At the PET-OMat-S (machine-learned potential) level, BiPd3Hf3Sb2 [P-62m] shows an atomic volume of 20.4 Å³ per atom.

According to DFT (r2SCAN), Ti3HfMg2O10 [Cm] has an atomic volume of 11.8 Å³ per atom.

According to DFT (r2SCAN), ZrHfPbBaO6 [Cm] has an atomic volume of 14.6 Å³ per atom.

According to MACE-MPA-0 (machine-learned potential), SnNbTi2 [Cmcm] has an atomic volume of 18.0 Å³ per atom.

At the DFT (r2SCAN) level, AlCuFe [P4/nmm] shows an atomic volume of 12.3 Å³ per atom.

At the DFT-PBEsol level, TiNb2Mo2Co [I4/mmm] shows an atomic volume of 15.2 Å³ per atom.

At the MACE-MPA-0 (machine-learned potential) level, K2Pd3Te4 [Fmmm] shows an atomic volume of 30.6 Å³ per atom.

At the DFT (r2SCAN) level, Ga2In3AlTe6 [Cm] shows an atomic volume of 28.0 Å³ per atom.

According to rev-vdW-DF2, CdIn2GeSe4 [I-42m] has an atomic volume of 27.3 Å³ per atom.

At the MACE-MPA-0 (machine-learned potential) level, Pt8Co [I4/mmm] shows an atomic volume of 15.3 Å³ per atom.

At the rVV10 level, ScGe2Sb3Te8 [Cm] shows an atomic volume of 31.8 Å³ per atom.

At the DFT (r2SCAN) level, Pd3Nb2 [Fmmm] shows an atomic volume of 15.9 Å³ per atom.

At the HSE12 level, PbMo3Nb3Ge [R3] shows an atomic volume of 16.7 Å³ per atom.

According to DFT (r2SCAN), NiV2O6 [Amm2] has an atomic volume of 14.2 Å³ per atom. In experiments on NiV2O6 (P-1), the volume is 10.88 Å³/atom (diffraction).

At the rigid-ion Morse (force field) level, BaAl2O4 (barium aluminum oxide) [C2] shows an atomic volume of 14.8 Å³ per atom. Measurements on BaAl2O4 (P6322) find a volume of 14.88 Å³/atom (diffraction).

According to r2SCAN+D3(BJ), Bi2O2ClBr [P4mm] has an atomic volume of 19.7 Å³ per atom.

According to DFT (r2SCAN), Ta3C2N [Ama2] has an atomic volume of 11.9 Å³ per atom.

According to PET-OMAD-S (machine-learned potential), W2Nb3TaHf2Si4 [Pm] has an atomic volume of 16.0 Å³ per atom.

According to PET-OMat-S (machine-learned potential), Ba6Sr5Mg [C2/m] has an atomic volume of 56.3 Å³ per atom.

According to DFT (r2SCAN), SnRh2Ba [P6_3/mmc] has an atomic volume of 25.3 Å³ per atom.

According to r2SCAN+SOC, AlWGe [I4mm] has an atomic volume of 15.0 Å³ per atom.

At the DFT (r2SCAN) level, Sc5Sb4Te [I4/m] shows an atomic volume of 25.5 Å³ per atom.

According to rev-vdW-DF2, ordered In0.875Ga0.125S [Cm] has an atomic volume of 25.8 Å³ per atom.

According to PET-OMAD-S (machine-learned potential), Al3ZnScHf [R3m] has an atomic volume of 16.9 Å³ per atom.